Calculated properties

trigonal Co2IrSi2 (P3m1) / DFT-PBEsol / volume 13.1 Å³/atom
In4NP2As (P3m1) / DFT-r2SCAN / volume 23.7 Å³/atom
orthorhombic PtSeO4 (Cmcm) / DFT-HSE06 / volume 11.9 Å³/atom
monoclinic Cu2HfSSe2 (C2/m) / MACE-MPA-0 (machine-learned potential) / volume 20.8 Å³/atom
tetragonal TmBi2O4Cl (P4/mmm) / DFT-r2SCAN / volume 16.6 Å³/atom; vs experiment: volume = 16.29 Å³/atom (diffraction)
CoNi5S8 (F-43m), +1.6% uniaxial strain along [110] / DFT-r2SCAN / volume 14.7 Å³/atom
trigonal Ag2CuIn (P3m1), under 12 GPa / DFT-r2SCAN / volume 15.8 Å³/atom
Ga3AsBi2 (P4/mmm) / DFT-r2SCAN / volume 23.2 Å³/atom
monoclinic Fe2Pt5Ni3 (C2/m) / MACE-MPA-0 (machine-learned potential) / volume 13.7 Å³/atom
monoclinic HfPdAu6 (C2/m), C2/m ordering, 50% unlike pairs / DFT-r2SCAN / volume 17.4 Å³/atom
NaRhS2 (P-3m1) / revTPSS / volume 17.8 Å³/atom
orthorhombic In2W3O12, under biaxial strain of +1.5% in the (001) plane / DFT-r2SCAN / volume 19.1 Å³/atom; vs experiment: unstrained In2W3O12 (Pbcn): volume = 18.38 Å³/atom (diffraction)